DFT results

| Formula | Space group | System | Functional | Remark | Volume per atom [A^3/atom] | experiment |
|---|---|---|---|---|---|---|
| In2NAs | P-4m2 | - | SevenNet-l3i5 (machine-learned potential) | - | 21.5 | - |
| V4Co4N | Imm2 | uniaxial [010] strain of -2% | PET-OMat-S (machine-learned potential) | - | 11.1 | - |
| Nd2Fe12Ga5 | R-3m | - | PBE | - | 14.4 | - |
| wurtzite MgTe | P63mc | (11-20) in-plane biaxial strain of -1% | PBE | - | 34.1 | unstrained MgTe (P63mc): volume 33.00 Å³/atom (diffraction) |
| MgZnF4 | Cmmm | -2.25% biaxial strain in the (001) plane | revPBE | - | 11.9 | - |
| hexagonal HfB2 | - | uniaxial [0001] strain of -1.6% | SCAN | - | 9.7 | unstrained HfB2 (P6/mmm): volume 9.90 Å³/atom (diffraction) |
| InGaAl2S6 | P-3m1 | - | MACE-MPA-0 (machine-learned potential) | - | 20.1 | - |
| FePtNi2 | P2/m | - | EAM (force field) | - | 11.7 | - |
| low-temperature 2H-BaMnO3 | - | uniaxial [0001] strain of +0.5% | PBEsol | - | 13.7 | unstrained BaMnO3 (P63cm): volume 13.46 Å³/atom (diffraction) |
| Ni8In3Bi | P-6m2 | at 6 gigapascals | SevenNet-0 (machine-learned potential) | - | 13.9 | - |
| Nb5Pt3Si8 | Pm | - | PBEsol | - | 14.9 | - |
| Bi2FeAlO6 | P4/mmm | at 3 gigapascals | PET-OMat-S (machine-learned potential) | - | 10.9 | - |
| PbGe7 | P3m1 | - | PBEsol | - | 24.8 | - |
| Ge4SSe2Te | Pm | -1.5% uniaxial strain along [100] | LDA | - | 22.4 | - |
| wurtzite AlN | P63mc | -2.4% uniaxial strain along [11-20] | MEAM (force field) | - | 10.4 | unstrained AlN (P63mc): volume 10.43 Å³/atom (diffraction) |
| SrHg | Pm-3m | - | PBE+D3(BJ) | - | 30.7 | volume 30.93 Å³/atom (diffraction) |
| Si5C7 | Amm2 | at 0.5 gigapascals | rev-vdW-DF2 | - | 13.0 | - |
| hexagonal InN | - | - | PBE | - | 16.1 | volume 15.39 Å³/atom (diffraction) |
| IrCoNiAl | F-43m | - | RPBE | - | 12.8 | - |
| anatase (TiO2) | - | (110) in-plane biaxial strain of -1% | RPBE | - | 11.9 | unstrained TiO2 (I41/amd): volume 11.17 Å³/atom (diffraction) |
| Ag3Sb | Pmm2 | +1% uniaxial strain along [001] | optB88-vdW | - | 20.8 | unstrained Ag3Sb (Pmm2): volume 18.93 Å³/atom (diffraction) |
| ZrPtS4 | C2/m | (100) in-plane biaxial strain of -0.75% | PBE+D3(BJ) | - | 19.9 | - |
| ordered In0.5Ga0.5P0.5As0.5 | R3m | (0001) in-plane biaxial strain of -1% | r2SCAN+D3(BJ) | - | 23.6 | - |
| WGeSi | Pm | (001) in-plane biaxial strain of -1% | PBE | - | 14.3 | - |
| CoPd2NiGe4 | Pm | +1.5% uniaxial strain along [001] | SevenNet-0 (machine-learned potential) | doubtful: it relaxed to a cell whose proportions differ from the given one's by over 8% | 15.0 | - |
| CoSi2 | P6/mmm | - | PBEsol | - | 12.1 | CoSi2 (Fm-3m): volume 12.87 Å³/atom (diffraction) |
| SrFCl | P63/mmc | - | SevenNet-l3i5 (machine-learned potential) | - | 21.6 | SrFCl (P4/nmm): volume 19.74 Å³/atom (diffraction) |
| ordered SnSe0.5Te0.5 | R-3m | - | LDA | - | 27.7 | - |
| tetragonal perovskite BaTiO3 | - | (001) in-plane biaxial strain of -1% | r²SCAN | - | 13.0 | unstrained BaTiO3 (P4mm): volume 12.86 Å³/atom (diffraction) |
| InGaAl8As10 | Cm | +2% biaxial strain in the (100) plane | PBE | - | 24.8 | - |
| LiRh3 | Imm2 | -1.6% biaxial strain in the (100) plane | PET-MAD-S 1.6 (machine-learned potential) | - | 13.0 | - |
| ordered In0.75Ga0.25P | R3m | uniaxial [0001] strain of +1.5% | MACE-MPA-0 (machine-learned potential) | - | 25.5 | - |